We ran DFT-r2SCAN on Mg₃Sn₂O₇ [Cmc2₁] and found that its average volume per atom is 11 Å³ per atom.
We ran DFT-r2SCAN on Mn7ZnN2 [P4/mmm] and found that its average volume per atom is 12 Å³ per atom.
When Ca16Mo15SiO48 [P-1] is calculated with r2SCAN+U, the average volume per atom is 12 Å³ per atom.
When Cs8MnAu8I15Br8 [P1] is calculated with r2SCAN+rVV10, the average volume per atom is 38 Å³ per atom.
When Zn8In7GeP8S8 [R3m] is calculated with B3LYP, the average volume per atom is 24 Å³ per atom.
We ran DFT-r2SCAN on Hf₆Rh₇Ga₁₆ [Fm3̄m] and found that its average volume per atom is 16 Å³ per atom.
We ran HSE06+D3 on Ag₂HgSnTeSe₃ [Cm] and found that its average volume per atom is 28 Å³ per atom.
When HfRh [Pm-3m] is calculated with DFT-PBEsol, the average volume per atom is 17 Å³ per atom. In experiments on it, the volume is 16.80 Å³/atom (diffraction).
When BaLaCuS₃ [Pnma] is calculated with r2SCAN+rVV10, the average volume per atom is 24 Å³ per atom.
When Dy₃Hg₄Cd [P4/mmm] is calculated with r2SCAN+rVV10, the average volume per atom is 24 Å³ per atom.
We ran r2SCANh on La₂₄Ga₇SbO₄₈ [Cm] and found that its average volume per atom is 16 Å³ per atom.
When Ca₂PN₃ [Cmc2₁] is calculated with DFT-r2SCAN, the average volume per atom is 14 Å³ per atom.
When MgZn₁₅O₁₆ [Cm] is calculated with r2SCANh, the average volume per atom is 12 Å³ per atom.
We ran DFT-r2SCAN on Ni25Si9 [P3] (no spin) and found that its average volume per atom is 11 Å³ per atom.
When SrB4O7 [Pmn21] is calculated with DFT-r2SCAN, the average volume per atom is 8 Å³ per atom. As measured, it has a volume of 8.37 Å³/atom (diffraction).
When Sr₃GeO₅ [I4cm] is calculated with DFT-r2SCAN, the average volume per atom is 15 Å³ per atom.